Calculated properties

HISS run on MgHg3S2Te2 in R3m finished: calculated smallest direct gap = 0.233 eV
DD-RSH-CAM run on ilmenite-type MgGeO3 in R-3 finished: calculated smallest direct gap = 7.971 eV; vs measured: MgGeO3 (Pbca): optical gap 5.68 eV (polycrystal, 295 K, diffuse reflectance)
HSE06 run on AgGa2SbTe2 in I-4m2, using the AgGa2AsTe2 cell parameters finished: calculated smallest direct gap = 0.719 eV
PBEsol+SOC run on Ca2SSe in R-3m, -1.5% [0001] uniaxial strain finished: calculated smallest direct gap = 2.807 eV
DD-r2SCANH run on 3R-WS2 in R3m finished: calculated smallest direct gap = 2.390 eV; vs measured: smallest direct gap 2.06 eV (3R, 77 K, A exciton transition energy, exciton binding not added)
HSE06 run on LiK2BiCl6 in R3 finished: calculated smallest direct gap = 4.909 eV
DD-r2SCANH run on CaHfSe3 in P-1 finished: calculated smallest direct gap = 1.294 eV
r2SCAN+SOC run on AgY2AsTe2 in I-4m2 finished: calculated smallest direct gap = 1.572 eV